Simulation summary

hybrid DFT (HSE06) gives a disordered solid solution of La0.75In1.25O3 (space group Ia-3) a calculated band gap in the presence of spin-orbit coupling of 3.24 eV. hybrid DFT (HSE06) gives a random alloy of Hf0.875Sn0.125O2 (space group P21/c) a calculated band gap in the presence of spin-orbit coupling of 5.20 eV. hybrid DFT (HSE06) predicts that a random alloy of Cu2CdGeTe0.4Se3.6 (space group I-42m) has a calculated band gap in the presence of spin-orbit coupling of 0.77 eV and a calculated Eg bowing factor of 0.38 eV. r²SCAN+U+rVV10 gives MnIrCl6 (space group C2) a calculated band gap in the presence of spin-orbit coupling of 0.00 eV. hybrid DFT (HSE06) predicts that a random alloy of AlSb0.964N0.036 (space group F-43m) has a calculated band gap in the presence of spin-orbit coupling of 1.02 eV. hybrid DFT (HSE06) gives a disordered solid solution of Zr0.35Hf0.65Se3 (space group P2_1/m) a calculated band gap in the presence of spin-orbit coupling of 0.94 eV, a calculated Eg^dir of 1.33 eV and a calculated Eg bowing factor of -0.04 eV. In experiments on undoped Cu2ZnSn0.5Ge0.5S4 (alloy, I-4), the band gap is 1.9 eV (spectroscopic ellipsometry at room temperature). hybrid DFT (HSE06) gives a random alloy of Cu2ZnSn0.5Ge0.5S4 (space group Pmn21) a calculated band gap in the presence of spin-orbit coupling of 1.47 eV and a calculated Eg bowing factor of 0.10 eV. hybrid DFT (HSE06) gives a disordered solid solution of Ge0.364Cd0.636Se (space group P6_3mc) (remark: The cell didn't keep the structure that is given, since its atoms moved up to 2.4 Å from their sites, so its values are those of a distorted form) a calculated band gap in the presence of spin-orbit coupling of 1.38 eV.